Simulation summary

Compound	Symmetry	Case	Theory	Remark	Result	observed
AsNbPTa	Imm2	ε_biax = -1.5% in the (010) plane	PBEsol	-	volume 16.1 Å³/atom	-
CoGePt5Si2	Pm	ε_biax = +1% in the (001) plane	MACE-MPA-0 (machine-learned potential)	-	volume 14.7 Å³/atom	-
GeSi7C8	Pm	-	PBE	-	calculated band gap E_g 2.10 eV	-
BaO6PbZr2	P4/mmm	-	PBEsol	doubtful: it includes the strain energy of another functional's geometry	enthalpy of formation -2.92 eV atom⁻¹	-
CdMnTe2	P-3m1	-	PBEsol	-	DOS within ~0.2 eV of E_F 0.432 states/eV per atom; Fermi velocity averaged over the Fermi surface 3.765 10⁵ m/s; spin polarization near E_F -5.69 %; largest local magnetic moment (spin contribution) 4.108 μB	-
AlNbO4	P-4m2	pressure: 5 GPa	vdW-DF	-	calculated band gap E_g 2.13 eV	-
Cu3SbSe4	R3m	-	PBE	-	unit-cell parameter a 3.983 angstrom; c-axis length 40.99 angstrom; ρ_calc 5.558 g cm⁻³; average nearest-neighbour interatomic distance 2.438 angstrom; minimum first-shell distance around Se 2.363 angstrom; longest Se–neighbour distance in the first coordination sphere 2.454 angstrom	Cu3SbSe4 (sphalerite): density 6 g/cm³ (experimental)
O3Y2	R-3c	-	PBEsol	-	volume 14.3 Å³/atom	O3Y2 (Ia-3): volume 14.87 Å³/atom (diffraction)
In2SSe	Pm	uniaxial strain ε = -3% along [100]	PBE+D3(BJ)	doubtful	direction-averaged optical dielectric constant 7.746; long-wavelength index of refraction (isotropic average) 2.783	-
Ba2S6TiV	P-3m1	uniaxial strain ε = -0.75% along [11-20]	PBEsol	-	calculated band gap E_g 0.00 eV	-
rock-salt CrN	Fm-3m	-	LAK	not the ground state	volume 9.5 Å³/atom	volume 8.92 Å³/atom (diffraction)
Ba2LaLi3O7	Pmmm	-	PET-OMat-S (machine-learned potential)	-	lowest optical phonon frequency at Γ (imaginary shown as negative) -144.8 1/cm	-
C4HfSi3	P3m1	-	GFN1-xTB (tight binding)	-	calculated band gap E_g 1.26 eV	-
BiIn2GaO6	R3	-	PBE	-	lowest optical phonon frequency at Γ (imaginary shown as negative) 99.88 1/cm	-
O7ScSi2Y	C2/c	C2 ordered phase, 33% dissimilar pairs	r²SCAN	doubtful: it includes the strain energy of another functional's geometry	enthalpy of formation -3.49 eV atom⁻¹	-
Cd4Hg2SeS5	P3m1	+4.5% biaxial strain in the (11-20) plane, other dimensions held	PET-OMAD-S+D3(BJ) (machine-learned potential)	-	E_strained − E_unstrained 39.45 meV per atom; ⟨σ_∥⟩ (tension positive) 5.185 GPa	-
Se3Zr	P2_1/m	uniaxial strain ε = -1% along [010]	r2SCAN+rVV10	-	calculated smallest valence-to-conduction band gap at the same k-point 0.798 eV	-
C6Si5Sn	Cm	-	PBE	-	effective mass of electrons 0.40 m₀	-
Co4NiSi10	Immm	-	PBE	-	DOS within ~0.4 eV of E_F 0.278 states/eV per atom	-
Ge2TiW	Pmm2	uniaxial strain ε = -0.75% along [001]	r²SCAN	-	unit-cell parameter a 3.136 angstrom; unit-cell edge length b 4.087 angstrom; c-axis length 4.874 angstrom; ρ_calc 10.02 g cm⁻³; average nearest-neighbour interatomic distance 2.654 angstrom; minimum first-shell distance around W 2.644 angstrom	-
hcp Mg	P6_3/mmc	-	PBE	doubtful	Fermi velocity averaged over the Fermi surface 9.240 10⁵ m/s	-
Mg3S3SeZn	Pmm2	ε_biax = -1% in the (001) plane	WC	-	effective mass of electrons 0.21 m₀	-
As4GaIn3	P-43m	keeping the In3GaP4 lattice	PBEsol	without LO-TO splitting	highest Γ-point phonon frequency 274 1/cm	-
HgPb2Sn2Te5	P4mm	pressure: 4 GPa	r²SCAN	-	unit-cell parameter a 4.329 angstrom; c-axis length 15.69 angstrom; ρ_calc 8.419 g cm⁻³; average nearest-neighbour interatomic distance 3.030 angstrom; minimum first-shell distance around Pb 3.015 angstrom; longest Pb–neighbour distance in the first coordination sphere 3.408 angstrom	-